Computed values

Formula, Symmetry, Case, Functional, Remark, Result, measured
HfSnS₃Se, P3m1, "P substitutional on S (P_S) (site 4 of 6), 1 in 18", HISS, doubtful, computed widest gap near the Fermi level 1.060 eV, -
MnGa2Se4, I-4, -, DSH, -, computed widest gap near the Fermi level 2.750 eV; computed gap between filled and empty levels 2.750 eV; largest spin moment on one atom 4.656 μB, "optical gap 2.5 eV (at 298 K, from a Tauc plot of absorption, on a single crystal), ordered moment 4.8 μB (for Mn, neutron powder diffraction at 4.2 and 3 K)"
BaPbTi₂O₆, Amm2, -, DD-r²SCANH, -, computed widest gap near the Fermi level 4.000 eV; computed gap between filled and empty levels 4.000 eV, -
In₃AlAs₄, Amm2, -, DD-PBE0, -, computed widest gap near the Fermi level 0.532 eV; computed gap between filled and empty levels 0.532 eV, -
CsC₂N₅, C2/c, "Ge substitutional on C (Ge_C) (3-fold site), 6.25% Ge", ωB97X, -, computed widest gap near the Fermi level 8.338 eV; computed gap between filled and empty levels 8.338 eV, -
CaY₂Se₄, P2/m, "neutral Y-on-Ca antisite (Y_Ca), 28-atom cell", PBEsol, -, computed widest gap near the Fermi level 0.863 eV; computed gap between filled and empty levels 0.000 eV, -
Ba₃Mg₂Cu₂Sb₄, P-3m1, -, r²SCAN, -, computed widest gap near the Fermi level 0.396 eV; computed gap between filled and empty levels 0.396 eV, -
NaScAs₂O₇, C2, -, HSE06, -, computed widest gap near the Fermi level 5.930 eV; computed gap between filled and empty levels 5.930 eV, -
AlBN₂, P-4m2, "neutral N vacancy (V_N) (next to 4 Al), 32-atom cell", MS1, -, computed widest gap near the Fermi level 1.653 eV; computed gap between filled and empty levels 0.851 eV, -
CdCN₂ (cadmium carbodiimide), R-3m, "Lu substitutional on Cd (Lu_Cd), 1 in 13", r²SCAN+SOC, -, computed widest gap near the Fermi level 2.739 eV; computed gap between filled and empty levels 0.000 eV, -
wolframite-type nickel(II) molybdate, -, "Cr substitutional on Ni (Cr_Ni), 1 in 4", HSE06, not the ground state, computed widest gap near the Fermi level 2.186 eV; computed gap between filled and empty levels 0.000 eV; net spin moment of the cell 8 μB; largest spin moment on one atom 2.555 μB, "undoped NiMoO4 (P2/c): band gap 1.7 eV (polycrystal, 295 K, optical reflectance edge)"
Ga2GeO5, Pnnm, "Be substituting for Ge, 1 in 4", HSE06, -, computed widest gap near the Fermi level 1.839 eV; computed gap between filled and empty levels 1.800 eV; net spin moment of the cell 2 μB; largest spin moment on one atom 1.021 μB, -